First-principles data

Ba2SnBi in P4/mmm | DFT (r2SCAN) | a-axis length: 5.557 Å | c: 4.908 Å | density ρ: 6.601 g/cm^3 | mean NN distance: 3.707 Å | mean interatomic distance between barium and its 12 nearest neighbouring atoms: 3.781 Å
ScYGe2O7 in C2, no. 5, under biaxial strain of -1.6% in the (001) plane | hybrid DFT (HSE06) | a-axis length: 6.685 Å | b-axis length: 8.719 Å | c: 4.969 Å | density ρ: 4.572 g/cm^3 | mean NN distance: 1.815 Å | d_min(O–first shell): 1.740 Å
Zn2Mg2Se3S in C2, no. 5 | r²SCAN+D3(BJ)-ATM (remark: doubtful: it includes the strain energy of another functional's geometry) | excess enthalpy over a mechanical mixture of I-42d MgZnSe2 and I-42d MgZnS2: 3.927 meV/atom
cadmium telluride in P42/mnm, no. 136 | SOGGA11 | V/N: 41 Å³/atom [measured: CdTe (F-43m): volume = 34.01 Å³/atom (diffraction)]
Al4InSbAs4 in Imm2, no. 44, under biaxial strain of +1% in the (001) plane | DFT (r2SCAN) | maximum first-shell bond length around arsenic: 2.631 Å | strain perpendicular to the (001) plane: -0.997 %
MgAl2O4 spinel in Fd-3m, +2% uniaxial strain along [110] | hybrid DFT (HSE06) | computed VBM–CBM gap: 7.0 eV
AuAgY2Te in P-6m2, no. 187, at p = 3 GPa | TM | V/N: 25 Å³/atom
AlGaN2 in P4/nmm, no. 129 | MACE-MPA-0 (machine-learned potential) | V/N: 9 Å³/atom